Compound; Space group; Case; measured; Theory; Theoretical VBM–CBM gap [eV]
Ag8BC3; Pm-3m; -; -; PBEsol; 0.00
SrSi4O9; P-6c2; -; -; r2SCAN+D3(BJ)-ATM; 5.13
Sn2S3; C2/m; -; Sn2S3 (Pnma): band gap = 1.1 eV; r2SCAN; 0.00
wolframite-type InVO4; P2/c; -; -; HSE06; 3.03
In5Al2As4P3; R3m, #160; -; -; LDA; 0.25
MAX-phase Ti2GeC; -; -; band gap = 0 eV (a metal, no gap); LDA; 0.00
lithium gallium telluride; P3m1, #156; -; LiGaTe2 (I-42d): band gap = 2.41 eV; HSE12s; 0.00
OsPt4; I4/m; -; -; mBEEF; 0.00
Ti3MoSi2; Fmm2, #42; -; -; LDA (VWN); 0.00
WSTe; R3m; -1% biaxial strain in the (0001) plane; -; HISS; 0.84
scandium aluminate; Pm-3m, #221; -; -; GW (G0W0@HSE06); 3.49
Y2SiSe; P4/mmm, #123; -; -; HSE06; 0.00
V4Co4SiGe3; P-43m, #215; under an applied pressure of 16 GPa; -; GW (G0W0@PBEsol); 1.03
half-Heusler NaCdAs; -; -; -; LDA (VWN); 0.00
YPb2SbO6; C2/m, #12; +1.5% shear, axes [001] and [010]; -; r2SCAN+SOC; 2.43
ordered Sn0.375Ge0.25Si0.375; P3m1, #156; under an applied pressure of 2 GPa; -; HISS; 0.00
MgPtZn; Pm, #6; -; -; HSE06; 0.00
SrPbCu2As2; P-3m1; -; -; WC; 0.00
V4W; I4/m; -; -; r2SCAN+SOC; 0.00
InGaAl2Sb4; Amm2, #38; -; -; r2SCAN; 0.46
Zn4S2SeTe; C2/m, #12; -; -; HSE06; 0.00
Bi2VSbO8; I-4, #82; under an applied pressure of 10 GPa; -; HSE06; 3.43
La4Sc4SeS; C2/m, #12; constrained to the La4Al4SeS lattice; -; r2SCAN; 0.00
PtBiTe; Pmn21, #31; uniaxial [001] strain of +2.4%; unstrained PtBiTe (pyrite type): band gap = 0 eV (a metal, no gap); HSE06; 0.00
Mo2RhPt; P4/mmm; -; -; LDA; 0.00
boron nitride; Fmm2, #42; under an applied pressure of 0.5 GPa; BN (hexagonal, P63/mmc) at ambient pressure: band gap = 6.0 eV (direct); PBE0; 5.34
Mg2ZrLi; P4/mmm, #123; constrained to the Mg2ZrCu lattice; -; mBEEF; 0.00
Hf3TiRh4As4; P-43m, #215; -; -; DD-r2SCANH; 1.36
Sc5AlN6; Cmmm; -; -; HSE06; 1.17
Hf2NbN3; Immm, #71; -; -; r2SCAN; 0.00
Ba2MgIn3; Cm, #8; under an applied pressure of 1.5 GPa; -; rev-vdW-DF2; 0.00
Cd5ZnS4Se2; P3m1, #156; -; -; HSE06; 1.68